PET-OMat-S (machine-learned potential) gives Ge4S5Se2Te [Cm] (remark: without LO-TO splitting) an ω$_{max}$(Γ) of 318 cm^-1.

SevenNet-0 (machine-learned potential) gives MgIn [Pm$\bar{3}$m] an atomic volume of 23.7 Å³/atom. In the lab, MgIn (P4/mmm) shows a volume of 23.03 Å³/atom (diffraction).

PBE+U predicts that YRu$_2$VO$_7$ [C2/c] has a net magnetic moment μ of 0.00 μ_B/atom.

r2SCAN meta-GGA predicts that lithium bismuthate [R$\bar{3}$] (in the LiNbO$_3$ lattice) has a calculated lowest direct band-gap energy E$_{dir}$ of 2.140 eV. Measurements on unstrained LiBiO3 (Pccn) find an optical gap of 1.8 eV (diffuse reflectance).